First-principles data

Q: What does GGA-PBEsol give for tiemannite (HgSe) (biaxially strained by +1.2% in the (001) plane) (remark: without LO-TO splitting)?
A: The ω_max(Γ) is 125 cm^-1.
As measured, unstrained HgSe (F-43m) has a highest zone-centre phonon of 133 cm⁻¹ (90 K, Raman scattering).